Within GGA-PBEsol, Pt8GeSi3 in Imm2 (at 4 GPa) is found to have a near-Fermi-level density of states (DOS, window half-width ≈ 0.4 eV) of 0.357 states/eV per atom.
W3Sb7 in Im-3m was studied in WC, where its near-Fermi-level density of states (DOS, window half-width ≈ 0.4 eV) equals 0.808 states/eV per atom.
Within PBE+D3(BJ), TiWMo2Se6Te2 in Cm (-0.5% biaxial strain in the (100) plane) is found to have a near-Fermi-level density of states (DOS, window half-width ≈ 0.4 eV) of 0.375 states/eV per atom, an elastic strain energy of 0.648 meV per atom and a mean in-plane stress σ_∥ (positive = tensile) of -0.855 GPa.
Within GGA-PBE, fct CoPt (spins alternating (100) planes) is found to have a near-Fermi-level density of states (DOS, window half-width ≈ 0.4 eV) of 1.483 states/eV per atom and a maximum local spin moment of 1.691 Bohr magnetons. As measured, CoPt (P4/mmm) has an ordered moment of 1.7 μB (for Co, on a powder).
Pt5Te4 in P21/c (on the lattice of Pt5Se4) was studied in GGA-PBEsol, where its near-Fermi-level density of states (DOS, window half-width ≈ 0.4 eV) equals 0.305 states/eV per atom.
Within r²SCAN, D022 TaPd3 in I4/mmm is found to have a near-Fermi-level density of states (DOS, window half-width ≈ 0.4 eV) of 0.367 states/eV per atom.
Within DFT-LDA, Ni8Ge3Si5 in Pm (-2.25% biaxial strain in the (001) plane) is found to have a near-Fermi-level density of states (DOS, window half-width ≈ 0.4 eV) of 0.306 states/eV per atom.
Within vdW-DF-cx, PbHfCl6 in Pmma (remark: doubtful) is found to have a near-Fermi-level density of states (DOS, window half-width ≈ 0.4 eV) of 0.299 states/eV per atom.
TaNbC2 in Imma was studied in rVV10, where its near-Fermi-level density of states (DOS, window half-width ≈ 0.4 eV) equals 0.341 states/eV per atom.
Within GGA-PBEsol, FePt2Ni9 in P4/mmm (+2% uniaxial strain along [001]) is found to have a near-Fermi-level density of states (DOS, window half-width ≈ 0.4 eV) of 1.285 states/eV per atom, an electron spin polarization in an energy window around E_F of -57.41 % and a maximum local spin moment of 2.933 Bohr magnetons.
Within MS2, HfZrN2 in P-6m2 (P-6m2 order with 50% unlike pairs) (remark: doubtful: the k-mesh, or the interpolation on it, may be too coarse) is found to have a near-Fermi-level density of states (DOS, window half-width ≈ 0.4 eV) of 0.246 states/eV per atom.
Within rev-vdW-DF2, W5Ge3 in P63/mcm (+2.25% biaxial strain in the (0001) plane) is found to have a near-Fermi-level density of states (DOS, window half-width ≈ 0.4 eV) of 0.716 states/eV per atom.
Ge2S3Se in P3m1 was studied in PBE+D3(BJ), where its near-Fermi-level density of states (DOS, window half-width ≈ 0.4 eV) equals 0.161 states/eV per atom.
Al2NP in R3m (Pm order with 50% unlike pairs) was studied in r²SCAN, where its near-Fermi-level density of states (DOS, window half-width ≈ 0.4 eV) equals 0.049 states/eV per atom.
Within TPSS, HfNbAlC in P-3m1 (P-3m1 order with 17% unlike pairs) is found to have a near-Fermi-level density of states (DOS, window half-width ≈ 0.4 eV) of 0.350 states/eV per atom.
Within GGA-PBEsol, YScTa2Ga4As4 in C222 is found to have a near-Fermi-level density of states (DOS, window half-width ≈ 0.4 eV) of 0.429 states/eV per atom.